Task: estimate the PBEsol result for the (100) surface of YNbO4 in P21 (5.1 Å film).
Answer: mean distance to the closest neighbouring atom 1.968 Å, slab thickness between the outermost nuclei 4.349 Å and closest atom–atom distance 1.821 Å

Task: estimate the r2SCAN result for a (110)-oriented surface of Nb2Cr2CN in P4mm, No. 99 (t_film = 4.3 Å) (remark: doubtful).
Answer: surface formation energy 2.1 J/m²

Q: What does r2SCAN give for In3Ga3AsP5 in Cm, No. 8?
A: The conduction-band effective mass is 0.10 m0.

Q: What does LDA give for Sb_Se in GeSSe in P3m1, No. 156 (1 in every 9 substituted)?
A: The theoretical E_LUMO − E_HOMO is 0.000 eV.

Q: What does PBE give for a (110)-oriented surface of VNiSi in F-43m, No. 216 (t_film = 5.8 Å)?
A: The mean distance to the closest neighbouring atom is 2.317 Å, the slab thickness between the outermost nuclei is 3.956 Å and the closest atom–atom distance is 2.290 Å.

Q: What does PBE give for Cd_In (site 2 of 2) in In2Ga3AlP6 in Cm, No. 8 (16.7% Cd-doped) (remark: doubtful)?
A: The cell spin magnetic moment is 0.354 μ_B and the largest local spin magnetic moment μ_spin is 0.038 μ_B.

Q: What does PBEsol give for a neutral Si vacancy in Ru4GeSi3 in R3 (32-atom cell, from the pure elements)?
A: The defect formation enthalpy ΔHf is 3.2 eV.

Q: What does r2SCAN give for the (100) surface of MgTaNbO6 in P-421m (4.7 Å film)?
A: The ionization potential is 8.3 eV.

Q: What does PBEsol give for In5N2P3 in Cm, No. 8?
A: The N(E) within ~0.4 eV of EF is 0.102 states/eV per atom.

Task: estimate the PBE result for InAg3O2 in R-3m, No. 166.
Answer: bulk modulus B 42 GPa

Measurements on WS2 (monolayer, P63/mmc) find an optical gap of 2.01 eV (monolayer, 295 K, photoluminescence).
Task: estimate the HSE06@PBE result for a 2D sheet of 2H-WS2 in P63/mmc, No. 194 (1 monolayer).
Answer: theoretical energy band gap 2.4 eV

Q: What does PBE give for the (001) surface of karrooite (MgTi2O5) in Cmcm (5.1 Å film)?
A: The electron affinity χ is 3.3 eV.

Task: estimate the r2SCAN result for the (010) surface of Y2Sc3AlN6 in C2/m (9.7 Å film).
Answer: surface formation energy 2.3 J/m²

Q: What does HSE03 give for a (100)-oriented surface of Hg2MgS2Se in I-4m2, No. 119 (t_film = 6.3 Å)?
A: The ionization potential is 5.8 eV.

Task: estimate the RPBE result for the (10-10) surface of CsCdBr3 in P63/mmc (6.6 Å film) (remark: doubtful: it includes the strain energy of another functional's geometry).
Answer: surface formation energy 0.1 J/m²

Q: What does r2SCAN give for Pb_Cr in CuCrS2 in R3m, No. 160 (1 in every 7 substituted)?
A: The cell spin magnetic moment is 17 μ_B and the largest local spin magnetic moment μ_spin is 3.037 μ_B.

Task: estimate the LAK result for v_Al⁰ in ordered GaAl0.5In0.5O3 in R3, No. 146 (supercell of 40 atoms).
Answer: theoretical largest energy gap near the Fermi level 3.286 eV and theoretical E_LUMO − E_HOMO 0.000 eV

Task: estimate the r2SCAN result for a (010)-oriented surface of ordered Hf0.5Zr0.5O2 in Pmmn, No. 59 (t_film = 3.6 Å).
Answer: electron affinity χ 2.3 eV

In the lab, ScAg (Pm-3m) shows a volume of 19.86 Å³/atom (diffraction).
Q: What does PET-OMat-S (machine-learned potential) give for CsCl-type ScAg?
A: The cell volume per atom is 20 A^3/atom.

Task: estimate the PBEsol result for v_Hf⁰ (site 2 of 2) in ordered Hf0.75Zr0.25O2 in P-4m2, No. 115 (supercell of 48 atoms).
Answer: cell spin magnetic moment 4 μ_B and largest local spin magnetic moment μ_spin 0.577 μ_B

Q: What does PBEsol give for ScInGeSiO7 in P1?
A: The mean interatomic distance between indium and its 6 nearest neighbouring atoms is 2.184 Å.

Q: What does PBEsol0 give for v_Te⁰ in Cd3S2Te in P3m1, No. 156 (biaxially strained by -3% in the (0001) plane (ordered-cell indices), supercell of 24 atoms)?
A: The theoretical largest energy gap near the Fermi level is 2.057 eV and the theoretical E_LUMO − E_HOMO is 2.057 eV.

Task: estimate the PBEsol result for Mg2Mn3AlSe8 in R-3m, No. 166.
Answer: N(E) within ~0.4 eV of EF 0.399 states/eV per atom, spin polarization ratio near the Fermi energy 48.98 % and largest local spin magnetic moment μ_spin 3.704 μ_B

Q: What does PBE give for v_N⁰ (site 4 of 6) in ordered Ga0.5Al0.5B2N3 in Cm, No. 8 (supercell of 36 atoms) (remark: doubtful: the moment doesn't fit the electron count, so bands are partly filled on this k-mesh)?
A: The cell spin magnetic moment is 0.628 μ_B and the largest local spin magnetic moment μ_spin is 0.066 μ_B.